DFT results

We ran MACE-MPA-0 (machine-learned potential) on HfZrMoN$_{2}$ in Cm and found that its mean atomic volume is 13 Å³/atom.

We ran HSE06+D3(BJ) on ordered Ga$_{0.875}$Al$_{0.125}$Te$_{0.375}$Se$_{0.625}$ in P3m1 (+1.5% (0001) biaxial strain) and found that its computed E$_{g}$^dir is 1.022 eV.

When RbZnCO3F in P-6m2 is calculated with r2SCAN+D3(BJ), the computed E$_{g}$^dir is 1.685 eV.

We ran SOGGA11 on ordered Hg$_{0.5}$Zn$_{0.5}$S$_{0.5}$Se$_{0.5}$ in P2/m and found that its mean atomic volume is 20 Å³/atom.

When FeCo$_{9}$Pt$_{2}$ in P3m1 is calculated with PBEsol, the ρ is 11.73 g cm⁻³, the average nearest-neighbor distance is 2.448 angstrom, the unit cell dimension a is 2.558 angstrom, the cell length c is 24.37 angstrom and the avg. NN distance at the Pt site (12 neighbors) is 2.609 angstrom.

We ran r2SCAN+rVV10 on InNbO4 in P-1 (remark: doubtful: the cell isn't fully relaxed) and found that its formation energy per atom is -2.5 eV atom⁻¹.

We ran HSE06 on TaMnGa in I4mm and found that its magnetic moment is 0.7 Bohr magnetons per atom.

We ran PBE+U on Mn2CuF6 in P42/mnm and found that its max. atomic spin moment m$_{s}$ is 4.630 Bohr magnetons.

When CoNi$_{2}$Ga in P4/mmm (under biaxial strain of -3% in the (001) plane, other dimensions fixed) is calculated with SevenNet-l3i5 (machine-learned potential), the strain-induced change in total energy is 26.74 meV per atom and the mean in-plane normal stress in the tension-positive convention is -13.50 GPa.

As measured, HgTe (F-43m) has a volume of 33.70 Å³/atom (diffraction). When HgTe in P6$_{3}$/mmc is calculated with r²SCAN (remark: doubtful: it relaxed to a cell whose proportions differ from the given one's by over 8%), the mean atomic volume is 37 Å³/atom.

We ran rSCAN on Ga5N2P2As in Imm2 (+1% uniaxial strain along [010]) and found that its computed electronic band gap is 0.9 eV.

When Fe$_{2}$Pt$_{3}$Pd$_{7}$ in C2/m ([010]–[100] shear strain: +1.8%) is calculated with mTASK, the magnetic moment is 0.8 Bohr magnetons per atom.

We ran r2SCAN+D3(BJ) on C5H5BrNO4Re in P-1 (at 3 GPa) (remark: without LO-TO splitting) and found that its maximum zone-center phonon frequency (no LO-TO splitting) is 3368 cm⁻¹.

We ran r2SCAN+D3(BJ) on thiourea phase I (CH$_{4}$N$_{2}$S) and found that its computed electronic band gap is 3.7 eV.

When ordered Mg$_{0.25}$Zn$_{0.75}$S$_{0.5}$Se$_{0.5}$ in Pmm2 is calculated with PBEsol, the incompressibility is 66 GPa.

We ran r²SCAN on Zn3GeS4 in Pmm2 and found that its formation energy per atom is -0.7 eV atom⁻¹.

When Co$_{2}$Cu$_{2}$NiAl$_{5}$ in P$\bar{1}$ is calculated with PBEsol, the mean atomic volume is 12 Å³/atom.

When Cs$_{2}$PbCl$_{5}$Br in I4mm is calculated with HSE06, the computed electronic band gap is 2.4 eV.

When Hf$_{2}$ReRh in P4/mmm is calculated with PET-OMat-S (machine-learned potential), the formation energy per atom is -0.7 eV atom⁻¹.

When Pt$_{2}$CoNi$_{9}$ in P4/mmm is calculated with MACE-MPA-0 (machine-learned potential) (remark: without LO-TO splitting), the maximum zone-center phonon frequency (no LO-TO splitting) is 255 cm⁻¹.

When A15 Mo$_{3}$Si in Pm$\bar{3}$n (-1.5% (001) biaxial strain) is calculated with rMS-RPBEl (remark: doubtful), the average DOS within approximately ±0.2 eV of the Fermi level is 0.476 states/eV per atom.

We ran r²SCAN on Y$_{3}$PdZn$_{2}$ in P4/mmm (+2.4% strain applied along the [001] axis) and found that its mean atomic volume is 22 Å³/atom.

When HfTiAs in P$\bar{6}$2m is calculated with PET-OMAD-S (machine-learned potential), the lowest optical phonon frequency at Γ (imaginary shown as negative) is 90.10 cm⁻¹.

When Co2Pd2Pt3 in Imm2 is calculated with EAM (force field), the incompressibility is 261 GPa.

We ran PET-MAD-S 1.6 (machine-learned potential) on BeAg2GeS4 in I-42m and found that its elastic stiffness c44 is 29.81 GPa, its ν$_{VRH}$ is 0.322, its longitudinal sound velocity v$_{l}$ (polycrystalline) is 4.757 km/s, its v$_{t}$ (polycrystal) is 2.437 km/s and its θ$_{D}$ from elastic constants is 300.6 K.

We ran r²SCAN on PdCu$_{4}$In in F$\bar{4}$3m and found that its mean atomic volume is 14 Å³/atom.

We ran r²SCAN on NbRu$_{5}$Al$_{4}$ in P4/mmm (under 5 GPa) and found that its average DOS within approximately ±0.2 eV of the Fermi level is 0.572 states/eV per atom.

We ran SevenNet-0 (machine-learned potential) on MnFeCo$_{2}$Pd$_{4}$ in Pmm2 and found that its mean atomic volume is 14 Å³/atom.

We ran MACE-MPA-0+D3(BJ) (machine-learned potential) on CsMg$_{3}$ZnPAs$_{2}$ in Pmm2 and found that its mean atomic volume is 24 Å³/atom.

When BaRh$_{2}$Sn in P6$_{3}$/mmc is calculated with LDA (remark: doubtful: it includes the strain energy of another functional's geometry), the relative energy E$_{rel}$ (reference: R$\bar{3}$m structure) is 5.68 meV per atom.

We ran PBEsol+DMFT on Ba$_{2}$SrFe$_{3}$O$_{9}$ in P$\bar{3}$m1 ([11$\bar{2}$0]–[1$\bar{1}$00] shear strain: +1.5%) and found that its largest long-lived d-shell local moment in the paramagnetic state is 3.800 Bohr magnetons and its highest instantaneous on-site magnetic moment of the d electrons is 3.953 Bohr magnetons.

When MnCoN$_{2}$ in I$\bar{4}$2d is calculated with optB86b-vdW, the average DOS within approximately ±0.2 eV of the Fermi level is 0.713 states/eV per atom.